First-principles data

Q: What does GGA-PBEsol give for WMo6 (#69) (+0.75% (001) biaxial strain)?
A: The cell length a is 3.156 Å, the b-axis lattice constant is 4.466 Å, the c-axis lattice parameter is 30.85 Å, the D_calc is 11.60 g/cm³, the mean NN distance is 2.708 Å and the shortest bond length from Mo to its first coordination sphere is 2.705 Å.

Task: estimate the PBE+D3(BJ) result for Cu2SbBr (#156) (P = 2 GPa).
Answer: cell length a 3.939 Å, c-axis lattice parameter 19.83 Å, D_calc 6.147 g/cm³, mean NN distance 2.440 Å, shortest bond length from Cu to its first coordination sphere 2.361 Å and distance from Cu to its farthest first-shell neighbor 3.015 Å

Q: What does PBE+D3(BJ) give for AlB3P4 (Pmm2) (at 1 GPa)?
A: The cell length a is 3.329 Å, the b-axis lattice constant is 6.551 Å, the c-axis lattice parameter is 5.965 Å, the D_calc is 2.340 g/cm³, the mean NN distance is 1.906 Å and the d_avg (P site to first-shell neighbours) is 1.907 Å.

Task: estimate the r2SCAN meta-GGA result for HfZrN (#65) (uniaxial strain ε = -2% along [010]).
Answer: cell length a 7.563 Å, b-axis lattice constant 7.514 Å, c-axis lattice parameter 3.290 Å, D_calc 10.08 g/cm³, mean NN distance 2.228 Å and shortest bond length from N to its first coordination sphere 2.224 Å

As measured, VCoSi (Pnma) has a = 5.941 Å (powder, Guinier X-ray diffraction, on the paper's own axes).
Task: estimate the GGA-PBE result for VCoSi (#62) (-3% (100) biaxial strain).
Answer: cell length a 6.132 Å, b-axis lattice constant 3.456 Å, c-axis lattice parameter 6.635 Å, D_calc 6.518 g/cm³, mean NN distance 2.299 Å and shortest bond length from Co to its first coordination sphere 2.202 Å

Task: estimate the r2SCAN meta-GGA result for W2CSi (#166) (P = 4.5 GPa).
Answer: cell length a 2.883 Å, c-axis lattice parameter 20.66 Å, D_calc 13.66 g/cm³, mean NN distance 2.271 Å, shortest bond length from Si to its first coordination sphere 2.690 Å and distance from Si to its farthest first-shell neighbor 2.883 Å

Experimentally, CsCoCl3 (hexagonal, CsNiCl3 type, P63/mmc) has a = 7.19, c = 6.03 Å.
Q: What does GGA-PBE give for cesium trichlorocobaltate(II) (#194) (FM state)?
A: The cell length a is 7.394 Å, the c-axis lattice parameter is 5.948 Å, the D_calc is 3.517 g/cm³ and the mean NN distance is 2.692 Å.

Q: What does GGA-PBE give for GeSi3C6 (#8) (+2% (001) biaxial strain)?
A: The cell length a is 17.23 Å, the b-axis lattice constant is 2.878 Å, the c-axis lattice parameter is 4.230 Å, the D_calc is 3.743 g/cm³, the mean NN distance is 1.736 Å and the shortest bond length from Ge to its first coordination sphere is 2.275 Å.

Task: estimate the DFT-LDA result for Hf2ZrTiS8 (#111) (P = 5 GPa).
Answer: cell length a 6.002 Å, c-axis lattice parameter 6.051 Å, D_calc 5.732 g/cm³, mean NN distance 2.408 Å, shortest bond length from Zr to its first coordination sphere 2.529 Å and distance from Zr to its farthest first-shell neighbor 2.705 Å

Q: What does GGA-PBEsol give for TaNbNi2Al4 (Cm) (+1.5% biaxial strain in the (001) plane)?
A: The cell length a is 9.061 Å, the b-axis lattice constant is 3.821 Å, the c-axis lattice parameter is 7.433 Å, the D_calc is 7.122 g/cm³, the mean NN distance is 2.636 Å and the shortest bond length from Ni to its first coordination sphere is 2.604 Å.

When unstrained Rh6B2Sn5 (P-62m) is measured, a = 6.548, c = 5.573 Å (diffraction).
Task: estimate the GGA-PBEsol result for Rh6B2Sn5 (#189) (uniaxial strain ε = -0.8% along [11-20]).
Answer: cell length a 6.583 Å, c-axis lattice parameter 5.555 Å, D_calc 9.874 g/cm³, mean NN distance 2.373 Å, shortest bond length from Sn to its first coordination sphere 2.632 Å and distance from Sn to its farthest first-shell neighbor 2.857 Å

Q: What does GGA-PBEsol give for TiHfCN (#166) (uniaxial strain ε = +2% along [11-20])?
A: The cell length a is 3.136 Å, the c-axis lattice parameter is 30.30 Å, the D_calc is 9.630 g/cm³, the mean NN distance is 2.177 Å, the shortest bond length from C to its first coordination sphere is 2.177 Å and the distance from C to its farthest first-shell neighbor is 2.239 Å.

Q: What does rVV10 give for GaB3N2P2 (#25) (P = 4 GPa)?
A: The cell length a is 3.065 Å, the b-axis lattice constant is 6.234 Å, the c-axis lattice parameter is 5.347 Å, the D_calc is 3.122 g/cm³, the mean NN distance is 1.610 Å and the shortest bond length from P to its first coordination sphere is 1.795 Å.

Q: What does GGA-PBEsol give for MgZn3O4 (Amm2) (+1% uniaxial strain along [100])?
A: The cell length a is 3.296 Å, the b-axis lattice constant is 7.759 Å, the c-axis lattice parameter is 7.754 Å, the D_calc is 4.763 g/cm³, the mean NN distance is 1.947 Å and the shortest bond length from Zn to its first coordination sphere is 1.942 Å.

Task: estimate the PBE+U result for CuNiVO4 (#63).
Answer: cell length a 5.768 Å, b-axis lattice constant 8.743 Å and c-axis lattice parameter 6.221 Å

Q: What does GGA-PBEsol give for Cd4Se3Te (#156)?
A: The cell length a is 4.366 Å, the c-axis lattice parameter is 14.26 Å, the D_calc is 5.744 g/cm³ and the mean NN distance is 2.650 Å.